## Al3BiO6 (space group R3)
r2SCAN results
bulk modulus B: 196 GPa

## ordered In0.5Ga0.5Sb0.25As0.75 (space group Pm)
MACE-MPA-0+D3(BJ) (machine-learned potential) results
bulk modulus B: 57 GPa

## ordered Mg1.5Zn0.5GeO4 (space group R-3m)
rigid-ion Morse (force field) results
bulk modulus B: 173 GPa

## FeHfZr2 (space group P4/mmm)
PET-OMat-S (machine-learned potential) results
bulk modulus B: 104 GPa

## ordered Ga0.2In0.8P0.8As0.2 (space group R3m)
GFN1-xTB (tight binding) results
bulk modulus B: 66 GPa

## L12 Pt3Zn
PBE results
bulk modulus B: 214 GPa

## Ir4ScSr (space group F-43m)
SevenNet-l3i5 (machine-learned potential) results
bulk modulus B: 189 GPa

## manganese (space group Fm-3m)
PBE results
bulk modulus B: 284 GPa
expt.: Mn (I-43m): bulk modulus 123.56 GPa (298 K)

## K2O6SbTa (space group P4/mmm)
PBEsol results
bulk modulus B: 180 GPa

## ordered LaGa0.5Al0.5O3 (space group R-3)
SevenNet-0+D3(BJ) (machine-learned potential) results
bulk modulus B: 172 GPa

## ordered CdS0.5Se0.25Te0.25 (space group R3m)
PET-OMAD-S (machine-learned potential) results
bulk modulus B: 51 GPa

## Al3NAs2 (space group I-4m2)
PBE+D3(BJ) results
bulk modulus B: 93 GPa

## iron (space group Im-3m), initial structure: Fmmm
MEAM (force field) results
bulk modulus B: 173 GPa
expt.: bulk modulus 164 GPa (alpha (bcc), powder, 298 K, X-ray diffraction in diamond anvil cell)

## PtGa4 (space group Fmmm)
PET-OMat-S (machine-learned potential) results
remark: doubtful: it relaxed to a cell whose proportions differ from the given one's by over 8%
bulk modulus B: 70 GPa

## MoNbS8W2 (space group Pmm2)
PBE+D3(BJ) results
bulk modulus B: 63 GPa

## VZn3 (space group Pm-3m)
PBEsol results
bulk modulus B: 135 GPa